| Crystal | Space group | System | Theory | Remark | Result | lab value |
|---|---|---|---|---|---|---|
| VTaSe5 | I4mm | 3 GPa | GGA-PBE | - | unit-cell edge length a 6.642 angstrom; length of lattice vector c 11.08 angstrom; density 4.258 g/cm3; average nearest-neighbor distance 2.316 angstrom; minimum first-shell coordination distance d_min of Se 2.249 angstrom; distance from selenium to the furthest atom in its first coordination sphere 2.448 angstrom | - |
| TiZr2SiO8 | Cmmm | -1% uniaxial strain parallel to [100] | GGA-PBE | - | volume per atom 11 Å^3/atom | - |
| rutile tungsten dioxide | P42/mnm | - | GGA-PBEsol | - | average nearest-neighbor distance 1.970 angstrom; length of lattice vector c 2.678 angstrom | - |
| GeSb2S4 | R3m | - | LDA | - | ΔEf -0.5 eV per atom | - |
| α-lithium antimonide | - | - | PET-OMat-S (machine-learned potential) | - | volume per atom 20 Å^3/atom | volume 19.88 Å³/atom (diffraction) |
| ZnMnTe2 | R3m | - | GGA-PBE | not the ground state | magnetization M 1.2 μ_B/atom | - |
| YNbSi4 | I4/mmm | - | AM05 | - | volume per atom 18 Å^3/atom | - |
| WMoSe2Te2 | P3m1 | +1.6% uniaxial strain along [1-100] | rev-vdW-DF2 | - | mean transverse strain ε_trans -0.314 % | - |